- Ir$_5$Si [Cmmm], in the Co$_5$Si lattice: DFT-HSE06 theoretical band gap 0.0 eV
- InGaAsP [P$\bar{4}$m2], -1.5% uniaxial strain parallel to [001]: DFT-PBEsol energy relative to the unstrained cell 1.127 meV/atom, uniaxial stress, positive in tension -0.987 GPa
- Na6AsPS8 [Pm]: r²SCAN+D3(BJ)-ATM (remark: doubtful) electron effective mass 2.08 m_e
- Nb$_6$CN$_2$ [P$\bar{3}$1m]: DFT-HSE06 density of states within about 0.2 eV of the Fermi level 0.273 states/eV per atom, shear modulus (Hill average) 133.9 GPa, Young's modulus (Hill average) 346.6 GPa, elastic constant C11 456.4 GPa, elastic constant C12 191.6 GPa, elastic constant C13 188.6 GPa
- TaCr$_2$ [Fd$\bar{3}$m]: GAM density of states within about 0.2 eV of the Fermi level 0.979 states/eV per atom
- GaAl$_4$P$_2$As$_3$ [Imm2]: r²SCAN50 theoretical smallest direct gap 4.359 eV
- YLuZnIn [I$\bar{4}$m2]: PET-OMat-S (machine-learned potential) highest zone-centre vibration of the computed cell 176.1 cm⁻¹, energy of mixing from Y2ZnIn and Lu2ZnIn in the Fm-3m structure 2.504 meV/atom
- NbRuAs [F-43m]: AK13 hole mass (harmonic mean over directions) 0.651 m_e
- KNaZn2Sb2 [P-3m1]: DFT-HSE06 electron effective mass 0.10 m_e
- Hf$_3$TaC$_4$ [Cmmm]: MACE-MPA-0 (machine-learned potential) bulk modulus 313 GPa
- Sr$_2$PtAl [R3m], +2% uniaxial strain parallel to [11$\bar{2}$0]: DFT-PBEsol (remark: without LO-TO splitting) highest zone-center phonon 301 cm-1
- Cd$_2$Zn$_3$Te$_5$ [R3m]: DFT-HSE06 theoretical smallest direct gap 1.709 eV [measured: Cd0.4Zn0.6Te (alloy, zincblende, F-43m): optical gap = 1.7 eV (film, direct, thermally evaporated, annealed at 400 C in Ar, UV-VIS-NIR spectroscopy)]
- Mn3GaN [Pm-3m]: r²SCAN+rVV10 formation energy -0.4 eV/atom
- As$_3$GaN$_4$ [P3m1]: DFT-r2SCAN density of states within about 0.2 eV of the Fermi level 0.137 states/eV per atom
- CaMg$_2$Ag$_3$ [P4/mmm]: r²SCAN+SOC density of states within about 0.2 eV of the Fermi level 0.365 states/eV per atom
- Au$_3$Hg$_2$In$_3$Te$_8$ [P$\bar{4}$]: SevenNet-l3i5 (machine-learned potential) bulk modulus 39 GPa
- AlCoCuNi [Pmmm]: MS-PBEl density of states within about 0.2 eV of the Fermi level 0.547 states/eV per atom, mean Fermi velocity 3.097 10⁵ m/s, spin polarisation near the Fermi level -56.06 %, largest spin moment on one atom 1.186 μB
- RbKTl2Cu4Te4 [C2/m]: DFT-r2SCAN lowest optical phonon at the zone centre (negative if imaginary) 31.56 cm⁻¹
- BaTiP2 [C2/m]: optB88-vdW volume 23 Å³/atom
- K2Tl3InBr6 [C2], +1.5% biaxial strain in the (001) plane: DFT-r2SCAN energy relative to the unstrained cell 0.794 meV/atom, mean in-plane stress, positive in tension 0.229 GPa
- Mg3ZnO4 [C2/m], at 1.5 GPa: DFT-PBEsol (remark: without LO-TO splitting) highest zone-center phonon 556 cm-1
- Na2YInI6 [R3]: DFT-PBEsol elastic constant C44 6.56 GPa, Poisson's ratio (Hill average) 0.353, longitudinal speed of sound in a polycrystal 2.189 km/s, transverse speed of sound in a polycrystal 1.043 km/s, elastic Debye temperature 102.3 K
- BaCaS$_2$ [R$\bar{3}$m], (0001)-plane biaxial strain: +1.6%, cell clamped out of plane: DFT-r2SCAN lowest optical phonon at the zone centre (negative if imaginary) 101.3 cm⁻¹
- TaZn$_6$Al [P4/mmm]: DFT-HSE06 density of states within about 0.2 eV of the Fermi level 0.342 states/eV per atom
- Sc6AlGaSi4 [No. 12]: DFT-HSE06 theoretical band gap 0.0 eV
- ScTi$_2$Si$_2$ [P4/mbm]: DFT-r2SCAN formation energy -0.7 eV/atom
- trigonal ordered ZrS0.5Se0.5Te [P3m1, No. 156], under biaxial strain of -2% in the (0001) plane: r²SCAN+rVV10 volume 27 Å³/atom
- Ag$_3$Cu [I4/mmm]: DFT-HSE06 theoretical band gap 0.0 eV
- WO$_3$ [P$\bar{4}$2$_1$m], +0.75% biaxial strain parallel to (001): DFT-HSE06 volume 14 Å³/atom [measured: unstrained WO3 (P21/c): volume = 13.22 Å³/atom (diffraction)]
- V3Ag [Cmmm]: DFT (LDA) density of states within about 0.2 eV of the Fermi level 1.074 states/eV per atom, mean Fermi velocity 2.843 10⁵ m/s
- TiPtSi [P-62m]: DFT (LDA) bulk modulus 215 GPa
- Al$_4$As$_2$PSb [I$\bar{4}$], in the Ga$_4$As$_2$PSb lattice: MS1 theoretical band gap 1.5 eV